Calculated properties

HSEsol run on tetragonal In2HgTe4 in I-42m finished: computed direct band gap = 1.17 eV, crystal density = 6.52 g/cc; vs experiment: band gap = 0.9 eV (defect stannite, single crystal, 300 K, direct, E perpendicular to c, electroreflectance); In2HgTe4 (phase not stated): density = 6.3 g/cm³
r2SCAN+rVV10 run on monoclinic SnHg2Se4 in Pc finished: mean atomic volume = 28.2 Å3/atom; vs experiment: SnHg2Se4 (I-4): volume = 27.55 Å³/atom (diffraction)
PBE run on rhombohedral Mg2Li15Si3 in R-3m finished: crystal density = 1.20 g/cc, energy above the lowest-energy combination of other phases = 27 meV/atom, cohesive energy of the solid = 2.21 eV/atom, N(EF) = 0.20 per eV per atom
r2SCAN+rVV10 run on monoclinic tellurium dioxide in P21/c finished: crystal density = 5.77 g/cc, energy above the lowest-energy combination of other phases = 11 meV/atom, cohesive energy of the solid = 3.84 eV/atom; vs experiment: TeO2 (P41212): cohesive energy = 3.57 eV per atom (heats of formation); TeO2 (paratellurite, P41212): density = 5.9 g/cm³ (single crystal, 293 K)
r²SCAN run on triclinic Sn5Cs2Xe3S10 in P-1 finished: mean atomic volume = 29.2 Å3/atom
r²SCAN run on trigonal Ti2Mg2C in P-3m1, no spin finished: compression modulus = 84 GPa
r2SCAN+U run on NiReF6 in Fm-3m finished: maximum local magnetic moment = 1.78 Bohr magnetons, saturation magnetic polarisation Js = 0.47 T, energy change from FM to the most stable non-FM ordering = 12 meV per magnetic atom
r2SCANh run on wurtzite gallium nitride in P63mc finished: net magnetic moment μ = 0.00 Bohr magnetons per atom